DFT results

DFT-PBE gives ReFeB8 in C2/m an average volume per atom of 7.9 Å³/atom.

DFT (LDA) gives 2H-SiGe ((11-20) plane strained biaxially by +1.2%) an average volume per atom of 21.6 Å³/atom.

DFT-PBE predicts that GaAlN2 in Cm (-2.4% biaxial strain in the (100) plane) has an average volume per atom of 10.8 Å³/atom.

RPBE predicts that Ge2ZrSnO6 in I4mm (at 6 gigapascals) has an average volume per atom of 13.8 Å³/atom.

EAM (force field) gives intermetallic CoPd in P-6m2 an average volume per atom of 13.2 Å³/atom.

MACE-MPA-0 (machine-learned potential) predicts that GeSiO4 in P63 has an average volume per atom of 17.2 Å³/atom.

DFT-r2SCAN gives AgO (silver oxide) in P42/mmc ((001) plane strained biaxially by -0.8%) an average volume per atom of 14.4 Å³/atom. Experimentally, unstrained AgO (C2/c) has a volume of 13.33 Å³/atom (diffraction).

DFT-PBEsol predicts that In2TeS in Fmmm ((010) plane strained biaxially by +1%) has an average volume per atom of 28.4 Å³/atom.

PBE+D3 gives Sb2Se2Te in R-3m an average volume per atom of 29.5 Å³/atom. In the lab, Sb2Se2Te (R3m) shows a volume of 28.79 Å³/atom (diffraction).

MACE-MPA-0 (machine-learned potential) gives Zr2CSi in R-3m (at 2 gigapascals) an average volume per atom of 16.0 Å³/atom.

DFT-PBE predicts that antiperovskite SnYb3O in Pm-3m has an average volume per atom of 21.5 Å³/atom. In the lab, it shows a volume of 22.63 Å³/atom (diffraction).

PBE+D3(BJ) gives 1T-PtSe2 in P-3m1 an average volume per atom of 19.7 Å³/atom. Experimentally, it has a volume of 20.18 Å³/atom (diffraction).

DFT-PBE gives WC (tungsten carbide) in P63mc an average volume per atom of 12.8 Å³/atom. In the lab, WC (P-6m2) shows a volume of 10.38 Å³/atom (diffraction).

PET-OMAD-S (machine-learned potential) gives Li2TiWO6 (lithium titanium tungsten oxide) in R3 ([0001] axis strained uniaxially by -2.25%) an average volume per atom of 9.9 Å³/atom.

DFT-r2SCAN gives NaAgSe (sodium silver selenide) in P4/nmm ((001) plane strained biaxially by -1.5%) an average volume per atom of 21.2 Å³/atom.

rev-vdW-DF2 predicts that Sc2Ge2Te5 in P-3m1 ((11-20) plane strained biaxially by +1%) has an average volume per atom of 29.0 Å³/atom.

PET-OMat-S (machine-learned potential) gives intermetallic MnFeCo3Ni3 in P4mm an average volume per atom of 11.1 Å³/atom.

PET-MAD-S 1.6 (machine-learned potential) predicts that InGaSb2 (indium gallium antimonide) in Pmmn (at 6 gigapascals) has an average volume per atom of 23.8 Å³/atom.

PET-OMat-S (machine-learned potential) predicts that zinc-blende CdSe in F-43m ((111) plane strained biaxially by +0.75%) has an average volume per atom of 30.2 Å³/atom. In experiments on unstrained CdSe (P63mc), the volume is 28.05 Å³/atom (diffraction).

DFT-r2SCAN predicts that Y3Si6N11 in P4bm has an average volume per atom of 11.9 Å³/atom.

PBE+U gives Gd2GeMoO8 in I-4 an average volume per atom of 12.7 Å³/atom.

MACE-MPA-0 (machine-learned potential) predicts that intermetallic Fe5Co4Pt in P4/mmm has an average volume per atom of 12.2 Å³/atom.

DFT-PBE gives intermetallic MoFe2Al in I4/mmm ((001) plane strained biaxially by -1.5%) an average volume per atom of 12.4 Å³/atom.

PET-OMAD-S (machine-learned potential) gives Ta2MoSi6 (tantalum molybdenum silicide) in C222 an average volume per atom of 14.0 Å³/atom.